{"compound": "body-centered tetragonal In", "method": "PET-OMat-S (machine-learned potential)", "C11 [GPa]": 55.92, "C12 [GPa]": 18.28, "C13 [GPa]": 30.95, "C33 [GPa]": 48.89, "C44 [GPa]": 22.05, "observed": "C11 45.35 GPa (tetragonal, single crystal, 300 K, adiabatic), C12 40.56 GPa (bct, single crystal, 77 K), C13 40.4 GPa (tetragonal, single crystal, 300 K, adiabatic), C33 45.15 GPa (tetragonal, single crystal, 300 K, adiabatic), C44 6.55 GPa (single crystal, 293 K)"}
{"compound": "In4P2AsSb", "space_group": "P-4m2", "system": "at 6 GPa", "method": "PBEsol", "lowest zone-centre optic mode frequency (negative when imaginary) [1/cm]": 26.00}
{"compound": "Mo3ReS8", "space_group": "Pmm2", "method": "LDA", "D(E) averaged from about 0.4 eV below to about 0.4 eV above E_F [states/eV per atom]": 0.277}
{"compound": "PbSiGe2", "space_group": "P-4m2, #115", "system": "+1% biaxial strain in the (001) plane, other dimensions held", "method": "r2SCAN", "mean NN distance [Å]": 2.531, "minimum first-shell distance around Ge [Å]": 2.475, "longest center-to-vertex distance in the Ge coordination polyhedron [Å]": 2.698}
{"compound": "Pt6Mo2W", "space_group": "C2/m, #12", "method": "EAM (force field)", "bulk modulus [GPa]": 203}
{"compound": "Ru2ScY4Mg", "space_group": "R-3m, #166", "method": "PBE", "D(E) averaged from about 0.2 eV below to about 0.2 eV above E_F [states/eV per atom]": 1.009}
{"compound": "MoW3Nb4", "space_group": "Pm, #6", "system": "-4.5% biaxial strain in the (001) plane", "method": "PET-MAD-S 1.6 (machine-learned potential)", "strain energy per atom [meV/atom]": 59.06, "average in-plane stress (σ_xx + σ_yy)/2 (tensile > 0) [GPa]": -13.38}
{"compound": "CuTi", "space_group": "R-3m, #166", "method": "PBE", "remark": "doubtful: it includes the strain energy of another functional's geometry", "formation energy per atom [eV/atom]": 0.12, "observed": "CuTi (P4/nmm): formation enthalpy -19.2 kJ/mol (powder, high-temperature calorimetry)"}
{"compound": "wurtzite InSb", "system": "+2% biaxial strain in the (0001) plane, other dimensions held", "method": "PBEsol", "strain energy per atom [meV/atom]": 7.382, "average in-plane stress (σ_xx + σ_yy)/2 (tensile > 0) [GPa]": 1.863}
{"compound": "Ti2WHfO8", "space_group": "Pmm2, #25", "system": "-1.5% biaxial strain in the (001) plane", "method": "PET-MAD-S 1.6 (machine-learned potential)", "average volume per atom [Å³/atom]": 16.8}
{"compound": "Si6C5Ge", "space_group": "Cm", "method": "PBEsol", "D(E) averaged from about 0.4 eV below to about 0.4 eV above E_F [states/eV per atom]": 0.082}
{"compound": "ZrHfSr2O6", "space_group": "Amm2, #38", "method": "MACE-MPA-0 (machine-learned potential)", "remark": "without LO-TO splitting", "maximum zone-center phonon frequency (no LO-TO splitting) [1/cm]": 783}
{"compound": "AgCoPdSn", "space_group": "Pm", "method": "PET-OMat-S (machine-learned potential)", "formation energy per atom [eV/atom]": -0.02}
{"compound": "SnPb2S3", "space_group": "Immm", "system": "+4.5% biaxial strain in the (001) plane, other dimensions held", "method": "PBE", "strain energy per atom [meV/atom]": 37.91, "average in-plane stress (σ_xx + σ_yy)/2 (tensile > 0) [GPa]": 4.596}
{"compound": "NbV2TiO8", "space_group": "Immm, #71", "system": "+1.5% shear strain between [100] and [001]", "method": "SevenNet-0 (machine-learned potential)", "strain energy per atom [meV/atom]": 0.520, "shearing stress (τ) [GPa]": 1.007}
{"compound": "VMnSr3O6", "space_group": "R-3c, #167", "method": "PBE+U", "highest spin magnetic moment among all atomic sites [μ_B]": 4.550}
{"compound": "NiPt3GeSi3", "space_group": "Pm, #6", "method": "r2SCAN", "average of the 10 shortest interatomic distances from the Ni site [Å]": 2.596}
{"compound": "PtSr2SO6", "space_group": "C2/m, #12", "method": "PBE", "remark": "doubtful", "directionally averaged hole effective mass (harmonic mean) [m₀]": 3.008}
{"compound": "B2NAs", "space_group": "R3m, #160", "method": "GFN1-xTB (tight binding)", "remark": "without LO-TO splitting", "maximum zone-center phonon frequency (no LO-TO splitting) [1/cm]": 934}
{"compound": "RuTiLa2O6", "space_group": "P4/mmm, #123", "method": "SCAN", "remark": "doubtful: it includes the strain energy of another functional's geometry", "formation energy per atom [eV/atom]": -3.03}
{"compound": "AlGa2In3P6", "space_group": "P3m1, #156", "system": "+2.4% biaxial strain in the (0001) plane", "method": "GFN1-xTB (tight binding)", "strain energy per atom [meV/atom]": 10.96, "average in-plane stress (σ_xx + σ_yy)/2 (tensile > 0) [GPa]": 2.942}
{"compound": "FeCl2", "system": "2D slab", "method": "revPBE", "magnetic moment per atom [μB per atom]": 1.33}
{"compound": "CdZnSSe", "space_group": "Pmm2", "system": "+1.5% biaxial strain in the (100) plane", "method": "Stillinger-Weber (force field)", "average volume per atom [Å³/atom]": 24.2}
{"compound": "PbHfBa2O6", "space_group": "P4/mmm, #123", "system": "+1.2% uniaxial strain along [001]", "method": "r²SCAN+SOC", "remark": "doubtful", "directionally averaged hole effective mass (harmonic mean) [m₀]": 0.558}
{"compound": "Ba2NbTiO6", "space_group": "P4/mmm", "method": "PBE", "Debye temperature Θ_D from the average sound velocity [K]": 553.7}
{"compound": "SnCdO3", "space_group": "C2/m, #12", "system": "-1% biaxial strain in the (001) plane", "method": "r2SCAN", "longest center-to-vertex distance in the Sn coordination polyhedron [Å]": 2.116, "out-of-plane strain ε_⊥ for the (001) orientation [%]": 0.551}
{"compound": "AlInN2", "space_group": "Cm, #8", "system": "+2.4% biaxial strain in the (100) plane, other dimensions held", "method": "r2SCAN", "mean NN distance [Å]": 1.987, "minimum first-shell distance around In [Å]": 2.132, "longest center-to-vertex distance in the In coordination polyhedron [Å]": 2.235}
{"compound": "GeBi3SbSe7", "space_group": "P3m1, #156", "method": "LDA", "average volume per atom [Å³/atom]": 25.8}
{"compound": "MoW2Nb", "space_group": "Pmmm, #47", "system": "+3.38% shear strain between [100] and [001]", "method": "PBE", "D(E) averaged from about 0.2 eV below to about 0.2 eV above E_F [states/eV per atom]": 0.419, "average Fermi velocity [10⁵ m/s]": 7.688}
{"compound": "Pb2ScPSe6", "space_group": "Fm-3m, #225", "method": "PET-MAD-S 1.6 (machine-learned potential)", "average volume per atom [Å³/atom]": 25.3}
{"compound": "Sn3SiO8", "space_group": "C2/m, #12", "system": "-0.5% biaxial strain in the (001) plane", "method": "r2SCAN", "longest center-to-vertex distance in the Sn coordination polyhedron [Å]": 2.094, "out-of-plane strain ε_⊥ for the (001) orientation [%]": 0.572}
{"compound": "NiPtCoFe", "space_group": "Pmmm, #47", "method": "PBE", "remark": "doubtful: it includes the strain energy of another functional's geometry", "formation energy per atom [eV/atom]": -0.12}